Computed values

We ran SevenNet-0 (machine-learned potential) on CaPb2Se3 (Immm, #71) and found that its bulk modulus K is 44 GPa.
When AgGaSeS (Pmm2, #25) (superlattice with 3/3 periodicity) is calculated with SevenNet-0+D3(BJ) (machine-learned potential), the E_form is -0.48 eV atom⁻¹.
When SrCaNb2O6 (P4/mmm, #123) (superlattice with 2/2 periodicity) is calculated with HSE06, the average DOS within approximately ±0.4 eV of the Fermi level is 0.214 states/eV per atom.
When Ge2HfZrO6 (Pc) (2 + 2 superlattice) is calculated with LDA (remark: doubtful: it includes the strain energy of another functional's geometry), the E_form is -2.76 eV atom⁻¹.
We ran GLLB-SC on Ga4TeSeS2 (P3m1, #156) (superlattice with 2/2 periodicity) and found that its effective mass of electrons is 0.21 m_e.
When TiCo2Pt (P4/mmm, #123) is calculated with BEEF-vdW, the average DOS within approximately ±0.4 eV of the Fermi level is 0.911 states/eV per atom, the spin polarization around the Fermi energy is -63.16 % and the largest single-site spin moment (m_max) is 1.128 μ_B.
When V3Cr3Sn2 (R-3, #148) (superlattice with 2/2 periodicity) is calculated with HSE06, the E_form is 0.43 eV atom⁻¹.
When FeRhPt (I4mm, #107) is calculated with v2-sregTM (remark: not the ground state), the total magnetic moment per atom is 1.10 Bohr magnetons per atom.
We ran HSE06 on Ru2Si (Pnma) (remark: doubtful: it includes the strain energy of another functional's geometry) and found that its E_form is -0.51 eV atom⁻¹.
We ran TM on Na2Sr2ZnHgBi2 (P-4m2, #115) (superlattice with 3/3 periodicity) and found that its calculated band gap is 0.26 eV.
Experimentally, NbSn0.3333 (alloy, Pm-3n) has a formation enthalpy of -0.1678 eV/atom (298 K, Knudsen effusion mass spectrometry at high temperature). We ran r²SCAN+D3(BJ)-ATM on A15 Nb3Sn (Pm-3n) and found that its E_form is -0.24 eV atom⁻¹.
When Ti2Ni3 (Cmcm) is calculated with PBEsol, the average DOS within approximately ±0.4 eV of the Fermi level is 0.801 states/eV per atom.